Calculated properties

With our DFT code (PBEsol), we obtain for HfO2: monoclinic HfO2 with 1 F and 2 H added, and 1 O removed, in charge state +1, structure 8072a8 an energy from the start of -1.25 eV.
Calculations on GeP2PbS6 (space group P21) with HSE06+D3 yield a volume of 21.8 Å³/atom.
With VASP (LDA), we obtain for {Lu7Ca4Y1}[Al4Hf4](Al12)O48:Ce an emission energy of 2.675 eV and a vibrational width at 300 K of 222 meV.
Calculations on ScSeS (space group Immm) with DFT-PBE yield a volume of 20.3 Å³/atom.
Calculations on F5Na2Sb (space group P1) with DD-r²SCANH with spin-orbit coupling yield an excess of the least direct gap over the band gap by DD-r2SCANH of 0.61 eV.
Calculations on CeNi2Si2 (space group I4/mmm) with DFT-r2SCAN yield a magnetic moment of 0.10 μB/atom.
With our DFT code (r²SCAN), we obtain for Ge:Al (N_Al = 10^20.22 cm⁻³, T_growth = 900 °C) (remark: an upper limit) a log10 of the compensating charge per cm³ of 12.
With DFT-PBEsol, we obtain for RbAcMo2O8 (space group I-4) a density of 5.53 g/cm³.
With rev-vdW-DF2, we obtain for NdTe2Se (space group Cmcm) a volume of 29.0 Å³/atom. Experiment gives it a volume of 28.31 Å³/atom (diffraction).
With ΔSCF with r²SCAN, we obtain for hBN with C on B(-1,-2) B(-3,-3) N(-1,-2) N(-1,-3) at (−1, −1)% strain a triplet above the ground state of 0.985 eV.
Calculations on Cl6DyNa3 (space group P-31c) with r²SCAN+rVV10 yield a volume of 25.8 Å³/atom. In experiments on Cl6DyNa3 (P21/c), the volume is 25.48 Å³/atom (293 K, diffraction).
Calculations on KSi6Th2 (space group P-3m1) with DFT-PBE yield a volume of 22.8 Å³/atom.
Calculations on β-GaHO2 with DFT-r2SCAN yield an electronic permittivity by r2SCAN of 3.64.
Calculations on LiMgO2Rb (space group I-4m2) with DFT-r2SCAN yield a density of 3.45 g/cm³, an energy above competing phases of 6 meV/atom and a cohesive energy of 4.04 eV/atom.
With DFT-r2SCAN, we obtain for BrCaCl (space group P4/nmm) a density of 2.78 g/cm³, an energy above competing phases of 247 meV/atom and a cohesive energy of 3.85 eV/atom.
With r²SCAN+rVV10, we obtain for the (101) surface plane of P4RuSi4 (space group P1) a semilocal ionisation energy of 5.57 eV and a semilocal electron affinity of 3.93 eV.